Formula	Symmetry	Case	Functional	Remark	Result	experimental value
sodium silicide	Pm-3m	-	vdW-DF-cx	-	average DOS within approximately ±0.2 eV of the Fermi level 0.421 states/eV per atom; mean Fermi speed 11.21 10⁵ m/s; E − E(C2/c) 427.9 meV/atom	-
NaCl-type holmium antimonide	-	-	DFT-PBEsol	-	average DOS within approximately ±0.2 eV of the Fermi level 8.834 states/eV per atom; mean Fermi speed 0.321 10⁵ m/s; spin polarization near EF -96.51 %; largest on-site spin moment 3.607 μB	ordered moment 9.3 μB (for Ho)
ordered NbAs₀.₅P₀.₅	Imm2	+1.5% axial strain in the [001] direction	DFT-PBEsol	doubtful	average DOS within approximately ±0.2 eV of the Fermi level 0.183 states/eV per atom	-
copper tungsten oxide (CuWO₃)	Pm-3m	at the lattice parameters of LiWO₃	DFT (r2SCAN)	-	average DOS within approximately ±0.2 eV of the Fermi level 0.225 states/eV per atom	-
C1 Cr2 N1 Nb2	P4mm	-1.5% axial strain in the [100] direction	DFT-PBE	-	average DOS within approximately ±0.2 eV of the Fermi level 0.394 states/eV per atom; strain-induced change in total energy 3.464 meV/atom; σ_uniaxial (tensile > 0) -6.713 GPa	-
In2HfMnSi2	P-3m1	-	DFT-PBE	-	average DOS within approximately ±0.2 eV of the Fermi level 0.662 states/eV per atom; spin polarization near EF -30.77 %; largest on-site spin moment 3.379 μB	-
cobalt	Fm-3m	-	DFT-PBEsol	-	average DOS within approximately ±0.2 eV of the Fermi level 1.167 states/eV per atom; mean Fermi speed 3.763 10⁵ m/s; spin polarization near EF -73.42 %; largest on-site spin moment 1.734 μB	Co (cubic close-packed (fcc), nanocrystalline, Fm-3m): ordered moment 1.8 μB (film, 21.6 nm, for Co, 300 K, SQUID magnetometry)
Co-Ni-Cu-Al compound CoNiCuAl₃	P4mm	at the lattice parameters of PtNiCuAl₃	DFT-PBEsol	-	average DOS within approximately ±0.2 eV of the Fermi level 0.329 states/eV per atom; spin polarization near EF 9.72 %; largest on-site spin moment 0.512 μB	-